DFT results

[r²SCAN] orthorhombic SnCs2BrI3 (#71), Se incorporated on the I sublattice (6-fold site), 1-in-15 replacement: computed width of the largest electronic gap close to EF = 0.968 eV, computed energy of the lowest unoccupied state relative to the highest occupied state = 0.000 eV
[OFR2] triclinic Pb7SnSe8 (lead tin selenide) (#2): computed width of the largest electronic gap close to EF = 0.366 eV, computed energy of the lowest unoccupied state relative to the highest occupied state = 0.366 eV
[HSE] monoclinic In3Ga2Al3P8 (indium gallium aluminum phosphide) (#6), neutral P vacancy (site 4 of 8), calculated in a cell of 32 atoms (remark: doubtful): computed width of the largest electronic gap close to EF = 0.894 eV, net spin magnetic moment per cell = 0.000 μB, maximum atom-resolved spin moment = 0.000 μB
[DD-RSH-CAM] InNbO4 (P2/c): computed width of the largest electronic gap close to EF = 5.998 eV, computed energy of the lowest unoccupied state relative to the highest occupied state = 5.998 eV
[r²SCAN] monoclinic germanium disulfide (#7), Ir incorporated on the Ge sublattice (site 5 of 6), 1-in-12 replacement (remark: doubtful): computed width of the largest electronic gap close to EF = 0.514 eV [experiment: undoped GeS2 (phase not stated): band gap = 3.4 eV]
[DD-r2SCANH] tetragonal lead(II) oxide (#87): computed width of the largest electronic gap close to EF = 2.640 eV, computed energy of the lowest unoccupied state relative to the highest occupied state = 2.640 eV [experiment: PbO (α-PbO litharge, tetragonal, P4/nmm): band gap = 1.92 eV]
[GGA-PBEsol] chalcopyrite ZnSnP2 (I-42d), In substituting for Zn, 10% In: computed width of the largest electronic gap close to EF = 0.681 eV, computed energy of the lowest unoccupied state relative to the highest occupied state = 0.000 eV [experiment: undoped ZnSnP2 (chalcopyrite, I-42d): band gap = 1.64 eV (photoelectrochemical measurement)]
[HSE] Pb2Sn2S3Se (Pm), Ge substituting for Sn (next to 4 S and 2 Se), 1 in 8: computed width of the largest electronic gap close to EF = 0.258 eV, computed energy of the lowest unoccupied state relative to the highest occupied state = 0.258 eV
[N12] cubic Sc2Ni2O7 (scandium nickel oxide) (#227): computed width of the largest electronic gap close to EF = 0.611 eV, computed energy of the lowest unoccupied state relative to the highest occupied state = 0.611 eV
[BEEF-vdW] tetragonal Au4K16TeCl11 (#139): computed width of the largest electronic gap close to EF = 3.030 eV, computed energy of the lowest unoccupied state relative to the highest occupied state = 0.000 eV
[HSE] Ga2Al5BAs8 (Fmm2), neutral Al-on-As antisite (site 1 of 4), 32-atom cell: computed width of the largest electronic gap close to EF = 0.690 eV, computed energy of the lowest unoccupied state relative to the highest occupied state = 0.000 eV
[LDA] monoclinic Ga7P6As (#8), Sb incorporated on the P sublattice (site 1 of 6), 1-in-12 replacement: computed width of the largest electronic gap close to EF = 1.120 eV, computed energy of the lowest unoccupied state relative to the highest occupied state = 1.120 eV
[HSE] monoclinic Cu2K2GeS4 (#13): computed width of the largest electronic gap close to EF = 2.652 eV, computed energy of the lowest unoccupied state relative to the highest occupied state = 2.652 eV [experiment: Cu2K2GeS4 (monoclinic): band gap = 2.3 eV (single crystal)]
[GW (G₀W₀@r2SCAN)] triclinic Zn20S4TeSe15 (#1): computed width of the largest electronic gap close to EF = 2.501 eV, computed energy of the lowest unoccupied state relative to the highest occupied state = 2.501 eV
[HSE] zinc indium sulfide, Pb incorporated on the In sublattice (4-fold site) in a sheet, 1-in-8 replacement: computed width of the largest electronic gap close to EF = 1.367 eV, computed energy of the lowest unoccupied state relative to the highest occupied state = 0.000 eV
[HSE] monoclinic antimony selenide (#11), Br incorporated on the Se sublattice (site 3 of 3), 1-in-24 replacement (remark: doubtful: the cells may differ in a second way, such as a distortion that only some of them made, so their differences needn't come from the stated change): computed width of the largest electronic gap close to EF = 0.944 eV [experiment: undoped Sb2Se3 (orthorhombic, Pnma): band gap = 1.2 eV (0 K, approximate)]
[HSE] AcIrH6 (R-3m), Ce substituting for Ac, 1 in 4 (remark: doubtful): computed width of the largest electronic gap close to EF = 3.654 eV
[LDA] SrTl2SnCl6 (R3): computed width of the largest electronic gap close to EF = 3.258 eV, computed energy of the lowest unoccupied state relative to the highest occupied state = 3.258 eV
[r²SCAN] monoclinic Lu2ScAlO6 (lutetium scandium aluminum oxide) (#12): computed width of the largest electronic gap close to EF = 4.530 eV, computed energy of the lowest unoccupied state relative to the highest occupied state = 4.530 eV
[DD-r2SCANH] magnesium metasilicate ilmenite: computed width of the largest electronic gap close to EF = 10.29 eV, computed energy of the lowest unoccupied state relative to the highest occupied state = 10.29 eV [experiment: MgSiO3 (enstatite, Pbca): band gap = 8.8 eV (300 K, normal-incidence specular reflectance)]
[BLYP+D3(BJ)] tetragonal SnZn2SiAs4 (#82), Ge incorporated on the Si sublattice, 1-in-4 replacement: computed width of the largest electronic gap close to EF = 0.378 eV, computed energy of the lowest unoccupied state relative to the highest occupied state = 0.378 eV
[HSE] monoclinic CaOF (#12): computed width of the largest electronic gap close to EF = 5.835 eV, computed energy of the lowest unoccupied state relative to the highest occupied state = 5.835 eV
[HSE] orthorhombic Ga2InP2Sb (#44), Ge incorporated on the P sublattice (next to 4 Ga), 1-in-10 replacement: computed width of the largest electronic gap close to EF = 0.540 eV, computed energy of the lowest unoccupied state relative to the highest occupied state = 0.000 eV
[rVV10] molybdenum trioxide-II, Zn incorporated on the Mo sublattice, dopant: Zn, 12.5% (remark: doubtful: the cell isn't fully relaxed): computed width of the largest electronic gap close to EF = 1.013 eV, computed energy of the lowest unoccupied state relative to the highest occupied state = 0.000 eV [experiment: undoped MoO3 (orthorhombic alpha-MoO3, Pnma): band gap = 3.2 eV]